Simulation summary

CdPb2SnTe3S (Pm) by mTASK => computed smallest direct gap 1.190 eV
Zr3GeO8 (I-42m, No. 121) by HSE12 => computed smallest direct gap 6.497 eV
ferroelectric orthorhombic ZrO2, -3% equibiaxial strain in (010) by GGA-PBEsol => computed smallest direct gap 4.122 eV [lab value: unstrained ZrO2 (monoclinic, P21/c): smallest direct gap 5.3 eV (electron energy loss spectroscopy)]
BaBi2Ga2O7 (barium bismuth gallium oxide) (R32, No. 155) by HSE => computed smallest direct gap 4.695 eV